Calculated properties

cubic NiSi2 (nickel disilicide) (Fm-3m, no. 225), +2% uniaxial strain along [110]
functional: HSE06
atomic volume: 13.0 Å3/atom
experiment: unstrained NiSi2 (Fm-3m): volume = 13.17 Å³/atom (diffraction)

tetragonal K2TeBr4 (I4/mmm, no. 139)
functional: BEEF-vdW
remark: doubtful
CBM effective mass: 0.68 m0

monoclinic La4N2Se3 (C2/c, no. 15)
functional: HSE06
theoretical band-gap energy: 2.40 eV

hexagonal Ni2W (P6/mmm, no. 191)
functional: rMS-RPBEl
formation energy per atom: -0.04 eV per atom

trigonal Ba2H3Br (P-3m1, no. 164), +3% shear strain between [11-20] and [1-100]
functional: PBEsol
min. optical phonon freq. at Γ (imag. as negative): 68.82 cm⁻¹
relative permittivity εr (electronic contribution, averaged over directions): 4.563
orientationally averaged refractive index in the long-wavelength limit: 2.136

rhombohedral PbCaSSe (R3m, no. 160)
functional: r2SCAN
formation energy per atom: -1.51 eV per atom

hexagonal PtRhTi (P63/mmc, no. 194)
functional: PBEsol
C33: 405.1 GPa
C44: 41.44 GPa
polarization-averaged intraband plasma energy: 3.498 eV
intraband plasma energy for polarisation parallel to the basal plane: 3.048 eV
free-carrier plasma energy in the c direction: 4.258 eV
orientationally averaged ρλ figure of merit: 13.73 10⁻¹⁶ Ω m²

LaYBi2 (R-3m), -0.5% biaxial strain in the (10-10) plane
functional: r2SCAN+SOC
atomic volume: 33.8 Å3/atom